Simulation summary

DFT (r2SCAN) run on Fe4Ga4B in P4/mcc finished: formation energy = -0.04 eV per atom
r2SCAN+rVV10 run on La3CS2 in I4/mmm, (110) surface finished: work function = 2.21 eV
HSEsol run on Mg₂ZnO₃ in No. 71 finished: volume = 9.2 Å³ per atom
r2SCAN+U run on alpha-VO(SO₄) finished: volume = 11.4 Å³ per atom; vs observed: volume = 11.48 Å³/atom (diffraction)
DFT (r2SCAN) run on Sb2Si2O7 in C2/m, (001) surface (remark: may be polar) finished: surface energy = 2.19 J/m²
DFT (r2SCAN) run on SnV₄O₁₂ in No. 5 finished: density = 3.41 g/cm³, energy above competing phases = 33 meV/atom, cohesive energy = 5.60 eV/atom
r2SCAN+rVV10 run on Tl₃In₂AlSe₆ in No. 140 finished: density = 6.82 g/cm³, energy above competing phases = 5 meV/atom, cohesive energy = 3.42 eV/atom
hybrid DFT (HSE06) run on Na₂SiP₂ in No. 72 finished: calculated least direct gap = 2.05 eV, density = 2.06 g/cm³, energy above competing phases = -49 meV/atom